Formula, Space group, System, Functional, Remark, Result, expt.
PbTiO₃, No. 6, "substitutional Ga on the Pb site, 1-in-6 replacement", DFT (PBE), -, energy of substitution 0.82 eV, -
Al₄TeSSe₂, No. 156, -, PBE+D3(BJ), -, enthalpy of formation -0.59 eV atom⁻¹, -
InSe, Pnnm, "(001) surface, 12.4 Å film", DFT (PBEsol), -, calculated Eg (direct) 1.198 eV, bulk InSe (hexagonal layered): smallest direct gap 1.4 eV
Al₂Ga₂P₃As, No. 38, -, PET-MAD-S 1.6+D3(BJ) (machine-learned potential), -, enthalpy of formation -0.59 eV atom⁻¹, -
CdMg3Zn2Se6, P3m1, -, SevenNet-0 (machine-learned potential), -, elastic stiffness constant C44 13.81 GPa; frequency of the highest optical mode at Γ in the computed cell 279.5 cm⁻¹; enthalpy of mixing ΔH_mix from the P3m1 end members CdZn₅Se₆ and CdMg₅Se₆ 8.579 meV atom⁻¹, -
HfTiO₄(010) slab, No. 11, 7.3 Å thick, DFT (PBE), -, valence band maximum below the vacuum level 7.37 eV, -
Li₂PbGeS₄, No. 121, "substitutional Al on the Ge site, 1-in-4 replacement", r2SCAN meta-GGA, -, energy of substitution -0.67 eV, -
PbSbO₂Br(100) slab, No. 107, 3.9 Å thick, DFT (PBE), -, calculated Eg (direct) 2.607 eV, "bulk PbSbO2Br (alloy, I4/mmm): band gap 2.67 eV (UV/Vis diffuse reflectance)"
Sc₄AlGaN₆, No. 8, -, mBJ, -, average electron effective mass 0.67 m_e, -
Pt₅Rh₃, No. 139, -, DFT (PBE), -, enthalpy of formation -0.01 eV atom⁻¹, -
VReS₄, No. 187, -, PBE+D3(BJ), -, unit-cell parameter a 3.133 Å; c-axis lattice parameter 11.42 Å, -
Mg3Zn2O5, I4/mmm, "(110) surface, 6.4 Å film", MACE-MPA-0+D3(BJ) (machine-learned potential), -, surface energy γ 1.17 J/m2, -
W₃SeS₅, -, 2D sheet, HSE06 hybrid DFT, doubtful, valence band maximum below the vacuum level 6.13 eV, -
BiSbS3, Cm, -, LAK, doubtful: it includes the strain energy of another functional's geometry, enthalpy of formation -0.27 eV atom⁻¹, -
Pt₄SSe₇, No. 6, -, PBE+D3(BJ), -, V/N 19.5 Å3/atom, -
TaWTe₄, No. 187, -, rev-vdW-DF2, -, enthalpy of formation -0.17 eV atom⁻¹, -
IrPtSi₂, No. 26, "neutral Ir vacancy, vs. pure elements, 32 atoms/cell", DFT (PBEsol), -, E_form 2.48 eV, -
GeSi₂C₂Sn, No. 156, "neutral antisite Si on the Sn sublattice, vs. pure elements, 24 atoms/cell", r2SCAN meta-GGA, -, E_form -0.96 eV, -
GaAl₄P₃As₂(100) slab, No. 44, 5.9 Å thick, DFT (PBE), -, average nearest-neighbour interatomic distance 2.382 Å; distance between the top and bottom atomic planes of the slab 4.489 Å; separation of the closest pair of atoms 2.335 Å, -
AlB2-type TiB₂, -, "neutral B vacancy, B-rich environment, 24 atoms per supercell", r2SCAN meta-GGA, -, E_form 3.68 eV, -
MgO(001) slab, No. 223, 6.6 Å thick, r2SCAN meta-GGA, -, valence band maximum below the vacuum level 4.30 eV, MgO (Fm-3m): ionisation energy 9.1 eV (UPS)
tetragonal WSi2, I4/mmm, "(001) surface, 15.7 Å film", r2SCAN meta-GGA, -, density of states within about 0.2 eV of the Fermi energy 0.259 states/eV per atom, -
Ti₃Co₃Ge₂Si, No. 143, "neutral Ge vacancy (next to 6 Co and 3 Ti), simulation box of 27 atoms", DFT (PBEsol), -, density of states within about 0.4 eV of the Fermi energy 0.805 states/eV per atom, -
RuSeTe, Pmn21, -, DFT (PBE), -, V/N 21.0 Å3/atom, -
BiSbSeTe₂, No. 160, "2D sheet, 3 monolayers", HSE06@PBE, doubtful, EA 4.51 eV, -
GeSiO₄(100) slab, No. 31, 5.5 Å thick, PBE0@PBE, -, calculated Eg (direct) 5.767 eV, -
Ba₃Al₂Si₂(100) slab, No. 71, 4.3 Å thick, DFT (PBEsol), -, density of states within about 0.2 eV of the Fermi energy 1.064 states/eV per atom, -
BeSnAs₂(11-20) slab, No. 160, 6.0 Å thick, HSE06 hybrid DFT, -, EA 5.29 eV, -
GeHfSiO₆, No. 3, -, DFT (PBE), doubtful: it includes the strain energy of another functional's geometry, enthalpy of mixing ΔH_mix from the C222 end members GeSi₂O₆ and GeHf₂O₆ -2.731 meV atom⁻¹, -
SnSi₂O₆, No. 5, "substitutional Sb on the Sn site, 1-in-4 replacement", DFT (PBEsol), -, calculated widest DOS gap near the Fermi level EF 1.695 eV; calculated occupied-unoccupied gap 0.525 eV, -
LaYO3, P2/m, -, PBE0, -, calculated widest DOS gap near the Fermi level EF 5.952 eV; calculated occupied-unoccupied gap 5.952 eV, -
SnSiGeO₆, No. 1, "neutral O vacancy (site 5 of 6), vs. pure elements, 27 atoms/cell", PBEsol+D3(BJ), doubtful: it includes the strain energy of another functional's geometry, E_form 4.02 eV, -